CoCuAl (I4mm, no. 107) by WC (remark: doubtful: it includes the strain energy of another functional's geometry) => E_f -0.19 eV atom⁻¹
VO2(B) (C2/m, no. 12) by GGA-PBE => a-axis lattice constant 12.00 Å, unit-cell parameter b 3.712 Å, lattice parameter c 6.436 Å, ρ_calc 4.019 g cm⁻³, average nearest-neighbor distance 1.811 Å, cell angle beta (conventional cell) 107.0 deg; vs lab value: a = 12.03, b = 3.69, c = 6.42 Å (powder, on the paper's own axes), density 4.05 g/cm³ (VO2(B))